* Rb6Sn2O3Br4 in P-3m1: HSE computed band-gap energy 3.43 eV
* Be2Si2C3 in P42/nmc: DD-r2SCANH computed band-gap energy 1.95 eV
* Al2BN3 in Cmc21, (1 0 0) surface plane: r²SCAN surface formation energy 1.73 J m⁻²
* AgIn5Se8 in F-43m: r2SCAN+rVV10 cell volume per atom 26.2 A^3/atom [observed: AgIn5Se8 (P-42m): volume 27.86 Å³/atom (diffraction)]
* copper tantalum telluride (Cu3TaTe4) in Fmm2, (1 1 0) surface plane: r2SCAN+rVV10 surface formation energy 0.66 J m⁻²
* RbNa2 in P6/mmm: r²SCAN shear modulus of elasticity 2 GPa, Young's modulus of elasticity 5 GPa
* Al6TcSi16SeO48 in P1: r2SCAN+rVV10 computed band-gap energy 1.87 eV
* AgInGa4Se8 in P1: r2SCAN+rVV10 ΔEf -0.64 eV atom⁻¹
* Nb8O9N7 in P1: r²SCAN theoretical density 6.36 g/cm³, energy relative to competing phases 7 meV per atom, cohesive energy Ec 6.69 eV atom⁻¹, density of states at the Fermi level 0.30 per eV per atom
* MgBe10C4N2 in R-3m: r2SCANh ΔEf -0.56 eV atom⁻¹
* BaMn15S16 in Cm: r²SCAN cell volume per atom 22.2 A^3/atom
* GeO2 in C2/m: r²SCAN cell volume per atom 11.0 A^3/atom [observed: GeO2 (P42/mnm): volume 9.23 Å³/atom (diffraction)]
* LuYS3 in Pnma, (1 2 1) surface plane: r2SCAN+rVV10 surface formation energy 0.88 J m⁻²
* eulytine (bismuth orthosilicate): DD-RSH-CAM with spin-orbit coupling computed band-gap energy 5.99 eV [observed: optical gap 4.35 eV (single crystal, transmission cut-off wavelength)]
* TiNbN2 in P63/mmc: r²SCAN ΔEf -1.60 eV atom⁻¹
* CuZn2AlS4 in P-42m, (0 0 1) surface plane: the study of adsorption in HSE06 (starting from r2SCAN's structures) HSE06 adsorption energy of CO -0.16 eV
* Er2RhSi3 in C2221: r2SCAN+rVV10 ΔEf -0.95 eV atom⁻¹
* Ca4BiI5 in C2/m: r²SCAN r2SCAN electronic dielectric constant 4.51
* SrRu2Al2B in P4/mmm: r²SCAN cell volume per atom 17.0 A^3/atom
* BaMgSbF in P4/nmm: HSE (remark: or more) largest principal hole effective mass (HSE06) 50 m₀
* Pb2La15Ga2Al13O48 in R3, (11-20) surface plane: r²SCAN surface formation energy 1.41 J m⁻²
* CoNiBeSi in P21: r²SCAN computed band-gap energy 0.00 eV
* CsHf2N3 in I4/mmm: r²SCAN bulk modulus 156 GPa
* SrPd2Sn in P63/mmc, (11-24) surface plane: r²SCAN surface formation energy 0.93 J m⁻²
* CaCo7F16 in I422: HSE magnetic moment 0.12 Bohr magnetons per atom
* ScHf5N4 in C2/m, (1 1 -2) surface plane: r²SCAN surface formation energy 1.68 J m⁻²
* Ni4Pd2In2N in P4/mmm: r²SCAN bulk modulus 170 GPa
* Ba7W5O21 in P-3m1: r2SCAN+rVV10 ΔEf -2.94 eV atom⁻¹
* Pd3Cu2 in P4/mmm: r²SCAN cell volume per atom 13.6 A^3/atom
* lutetium pyrosilicate (Lu2Si2O7) in P43212, (1 0 1) surface plane: r²SCAN surface formation energy 1.40 J m⁻²
* Y3Cu2Al9 in Immm, (0 0 1) surface plane: r²SCAN surface formation energy 1.38 J m⁻²
* SnSi7 in Cmcm: r2SCAN+rVV10 shear modulus of elasticity 50 GPa, Young's modulus of elasticity 127 GPa